{"compound": "ordered Ga₀.₂Al₀.₈As₀.₈Sb₀.₂", "space_group": "I4̄m2", "method": "GFN1-xTB (tight binding)", "remark": "without LO-TO splitting", "highest-frequency Γ mode without LO–TO splitting [cm⁻¹]": 379}
{"compound": "Eu₃CaMg₂", "space_group": "P4/mmm", "method": "MACE-MPA-0 (machine-learned potential)", "volume [Å^3/atom]": 36}
{"compound": "open-framework silicon (Si24)", "space_group": "Cmcm", "method": "optB88-vdW", "theoretical direct band gap [eV]": 0.670, "lab value": "smallest direct gap 1.39 eV (powder, optical absorption edge)"}
{"compound": "K₂LaTlI₆", "space_group": "R3", "system": "on the lattice of K2YTlI6", "method": "r²SCAN", "remark": "without LO-TO splitting", "highest-frequency Γ mode without LO–TO splitting [cm⁻¹]": 131}
{"compound": "Sn2Si2CGe3", "space_group": "Amm2", "system": "-4.5% uniaxial strain along [001], other dimensions held", "method": "v2-sregTM", "theoretical band-gap energy [eV]": 0.0}
{"compound": "AuGaSn", "space_group": "F4̄3m", "method": "r²SCAN", "near-Fermi-level density of states (DOS, window half-width ≈ 0.2 eV) [states/eV per atom]": 0.311, "average Fermi velocity [10⁵ m/s]": 11.32, "Voigt–Reuss–Hill shear modulus [GPa]": 13.00, "Young's modulus (Voigt–Reuss–Hill average) [GPa]": 36.95, "elastic stiffness c11 [GPa]": 95.56, "elastic stiffness c12 [GPa]": 70.19}
{"compound": "LiSr2AgO4", "space_group": "P4/mmm", "system": "-1.5% uniaxial strain along [001]", "method": "HSEsol", "remark": "without LO-TO splitting", "highest-frequency Γ mode without LO–TO splitting [cm⁻¹]": 619}
{"compound": "TiAl3-type NbGa₃", "system": "+1.6% uniaxial strain along [001]", "method": "HSEsol", "theoretical band-gap energy [eV]": 0.0}
{"compound": "BaMgCu₂", "space_group": "R3̄m", "method": "r2SCAN+rVV10+SOC", "E_form [eV atom⁻¹]": 0.0}
{"compound": "ordered chalcopyrite zinc tin phosphide", "system": "+3% uniaxial strain along [110], other dimensions held", "method": "HSE06", "theoretical band-gap energy [eV]": 1.5, "lab value": "unstrained ZnSnP2 (chalcopyrite, I-42d): band gap 1.6 eV (direct, approximate value)"}
{"compound": "CaPd₂Sn", "space_group": "R3̄m", "method": "HSE06", "elastic stiffness c13 [GPa]": 22.75, "elastic stiffness c33 [GPa]": 41.98, "elastic stiffness c44 [GPa]": 22.38, "Poisson's ratio ν_H in the Hill approximation": 0.256, "polycrystalline longitudinal sound velocity [km s⁻¹]": 3.588, "polycrystalline shear wave velocity [km s⁻¹]": 2.055}
{"compound": "RuAl5", "space_group": "P-3m1", "method": "OFR2", "near-Fermi-level density of states (DOS, window half-width ≈ 0.2 eV) [states/eV per atom]": 0.459}
{"compound": "ordered MgPbS₀.₅Se₁.₅", "space_group": "P3m1", "system": "on the lattice of Mg2Cd2SSe3", "method": "HSE06", "remark": "without LO-TO splitting", "highest-frequency Γ mode without LO–TO splitting [cm⁻¹]": 358}
{"compound": "NbNi2Ga", "space_group": "Immm", "method": "r²SCAN", "volume [Å^3/atom]": 13}
{"compound": "NbTi₃Sb₂P₂", "space_group": "P3m1", "method": "MS-B86bl", "near-Fermi-level density of states (DOS, window half-width ≈ 0.2 eV) [states/eV per atom]": 0.415}
{"compound": "Ta₂Al", "space_group": "P6₃/mmc", "method": "SCAN+rVV10", "E_form [eV atom⁻¹]": -0.1, "lab value": "Ta2Al (P42/mnm): formation enthalpy -34.2 kJ/mol (298 K, Knudsen effusion mass spectrometry)"}